DFT results

At the DFT-r2SCAN level, Sn$_{4}$CuPd$_{2}$ (R$\bar{3}$m, No. 166) (applied [0001]–[1$\bar{1}$00] shear of +5.4%) shows a DOS near E$_{F}$ (about ±0.2 eV) of 0.353 states/eV per atom, an E(ε) − E(0) of 7.064 meV/atom and a stress in shear of 2.049 GPa.
At the GW (G0W0 from HSE06) level, AlIrRuHf (F$\bar{4}$3m, No. 216) shows a calculated lowest direct bandgap of 0.853 eV.
At the DFT-HSE06 level, HfRu$_{2}$Ge$_{2}$ (I4/mmm, No. 139) shows a V/N of 16.3 Å³ per atom.
According to SG4, ScLi$_{2}$RbAs$_{2}$ (P$\bar{3}$m1, No. 164) has a Debye temperature derived from elastic moduli of 300.5 K.
According to DFT-PBEsol, CaZn2Si (R-3m) has a frequency of the lowest Γ-point optical mode (negative values denote imaginary frequencies) of 50.80 cm-1.
According to DFT-PBEsol, GaAl4Sb5 (I-4m2) has an incompressibility of 53 GPa.
At the DFT-r2SCAN level, nickel diantimonide (NiSb$_{2}$) (Pnnm, No. 58) shows a crystallographic density D$_{x}$ of 7.924 g cm⁻³, a nearest-neighbor distance averaged over all atoms of 2.539 Å, a unit cell dimension a of 5.183 Å, a unit cell dimension b of 6.308 Å, a cell parameter along the c axis of 3.874 Å and an average Sb-site bond length (4 nearest neighbors) of 2.646 Å. As measured, it has a density of 8.01 g/cm³ (marcasite, 298 K) and a = 5.182, b = 6.317, c = 3.84 Å (diffraction, on the paper's own axes).
According to DFT-PBEsol, TiSc$_{4}$O$_{8}$ (C2/m, No. 12) ((010) plane strained biaxially by +1.5%, remaining dimensions unchanged) has a calculated electronic band gap of 2.80 eV.
According to PET-MAD-S 1.6 (machine-learned potential), PtScLaSi$_{2}$ (I$\bar{4}$m2, No. 119) has a G$_{VRH}$ of 48.21 GPa, an E$_{Hill}$ of 123.7 GPa, a stiffness matrix element C11 of 155.3 GPa, a stiffness matrix element C12 of 69.97 GPa, a stiffness matrix element C13 of 62.04 GPa and a stiffness matrix element C33 of 155.0 GPa.
At the DFT-r2SCAN level, In$_{2}$ZnCu$_{2}$Se$_{2}$S$_{3}$ (Cm, No. 8) shows an average distance from S to its 4 nearest neighbors of 2.393 Å and an average distance from Se to its 4 nearest neighbors of 2.506 Å.
According to DFT-PBEsol, Cu5Al3 (Cmmm) has a V/N of 12.4 Å³ per atom.
At the AM05 level, Zn$_{3}$Ni$_{2}$Ru (P4/mmm, No. 123) shows a DOS near E$_{F}$ (about ±0.2 eV) of 0.805 states/eV per atom.
According to DFT-PBEsol, Rb$_{2}$GeClBr$_{3}$ (Immm, No. 71) has a polycrystalline shear wave velocity of 1.527 km/s and a Debye temperature derived from elastic moduli of 156.9 K.
According to DFT-HSE06, Zn$_{2}$PdBaSi (I4mm, No. 107) (applied [110]–[001] shear of +4.5%) (remark: without LO-TO splitting) has a highest optical phonon frequency at Γ of 270 cm-1.
According to DFT-HSE06, AlMg$_{3}$Pd$_{4}$ (I4/mmm, No. 139) has an E$_{form}$ of -0.92 eV/atom.
According to DFT-PBEsol, V$_{2}$Hf$_{2}$N$_{3}$ (I4/mmm, No. 139) has an incompressibility of 248 GPa.